According to MEAM (force field), Ni$_4$CoFe$_2$ (I4/mmm, #139) has a volume per atom of 11.2 A^3/atom.
According to MACE-MPA-0 (machine-learned potential), TaLi$_3$O$_4$ (I-43m, #217) has a volume per atom of 9.6 A^3/atom. Measurements on TaLi3O4 (C2/c) find a volume of 9.43 Å³/atom (293 K, diffraction).